antifluorite lithium telluride, external pressure of 1.5 GPa by r²SCAN+D3(BJ) => average volume per atom 21 A^3/atom; vs experiment: Li2Te (Fm-3m) at ambient pressure: volume = 22.93 Å³/atom (diffraction)
WReO6 (P4/mmm), -2.4% biaxial strain in the (001) plane by GGA-PBE => average volume per atom 13 A^3/atom
Al2GaB3N6 (Amm2) by PET-OMAD-S+D3(BJ) (machine-learned potential) => average volume per atom 11 A^3/atom
SiO2 (Pccn) by BKS (force field) => average volume per atom 14 A^3/atom; vs experiment: SiO2 (P3221): volume = 12.55 Å³/atom (diffraction)
Ta2O5 (tantala) (I4/mmm) by SevenNet-l3i5 (machine-learned potential) => average volume per atom 19 A^3/atom; vs experiment: Ta2O5 (Pmmm): volume = 12.73 Å³/atom (diffraction)
Ni7Be6Ge2 (Fd-3m) by GGA-PBE => average volume per atom 10 A^3/atom
SnNbO4 (Cmmm), external pressure of 6 GPa by GGA-PBEsol => average volume per atom 12 A^3/atom
PtSiCSn (R3m), at 4 GPa by rev-vdW-DF2 => average volume per atom 15 A^3/atom
NiPtCoCu (Pmmm) by PET-OMat-S (machine-learned potential) => average volume per atom 12 A^3/atom
Bi4AsO4Br (C2/m), -2% (001) biaxial strain by GGA-PBE => average volume per atom 20 A^3/atom
AlLiAs2O7 (C2) by MACE-MPA-0 (machine-learned potential) => average volume per atom 11 A^3/atom
In3PSb2 (Imm2) by PET-OMat-S (machine-learned potential) => average volume per atom 33 A^3/atom
SnRbCsI6 (F-43m), -1.5% (111) biaxial strain by GGA-PBEsol => average volume per atom 41 A^3/atom
ZrNbO4 (P4/mmm), +3.6% uniaxial strain parallel to [110] by GGA-PBE => average volume per atom 11 A^3/atom
rock salt lead(II) selenide by LDA => average volume per atom 28 A^3/atom; vs experiment: volume = 28.67 Å³/atom (298 K, diffraction)
LuF3 (lutetium trifluoride) (P-3m1) by SevenNet-0 (machine-learned potential) => average volume per atom 14 A^3/atom
InGaPAs (Cm), -2.25% biaxial strain in the (001) plane by GGA-PBE => average volume per atom 24 A^3/atom
NbVN2 (P3m1) by LDA => average volume per atom 11 A^3/atom
Ga3PAsSb (P3m1), -0.75% (0001) biaxial strain by PET-OMat-S (machine-learned potential) => average volume per atom 25 A^3/atom
Hf2CSi (Pmc21) by r²SCAN => average volume per atom 14 A^3/atom
Ru3NbO8 (R-3), -1.2% uniaxial strain parallel to [1-100] by MACE-MPA-0 (machine-learned potential) => average volume per atom 10 A^3/atom
AlBN2 (R3m), -0.5% uniaxial strain parallel to [0001] by PET-MAD-S 1.6+D3(BJ) (machine-learned potential) => average volume per atom 8 A^3/atom
Cu2Ni2Co (R3m), -1.5% (0001) biaxial strain by EAM (force field) => average volume per atom 11 A^3/atom
Hg2SeTe (R3m) by SevenNet-l3i5 (machine-learned potential) => average volume per atom 34 A^3/atom
antifluorite potassium telluride by GGA-PBE => average volume per atom 46 A^3/atom; vs experiment: volume = 46.50 Å³/atom (diffraction)
WCuBa2O6 (Fm-3m) by GGA-PBEsol => average volume per atom 13 A^3/atom; vs experiment: WCuBa2O6 (I4/m): volume = 13.37 Å³/atom (diffraction)
Al3CuNi2 (P4mm) by PW91 => average volume per atom 13 A^3/atom
Al2LuLaO6 (Imm2) by SevenNet-0 (machine-learned potential) => average volume per atom 11 A^3/atom
Cu2LuSi2 (I4/mmm) by PET-MAD-S 1.6 (machine-learned potential) => average volume per atom 15 A^3/atom
cristobalite-type BPO4 (I-4) by GGA-PBEsol => average volume per atom 11 A^3/atom; vs experiment: volume = 10.38 Å³/atom (diffraction)
Co2LaYSi2 (P4mm), external pressure of 2 GPa by PET-OMat-S (machine-learned potential) => average volume per atom 18 A^3/atom
Zn3Au (Pm-3m) by GGA-PBE => average volume per atom 16 A^3/atom; vs experiment: Zn3Au (Pm-3n): volume = 15.43 Å³/atom (diffraction)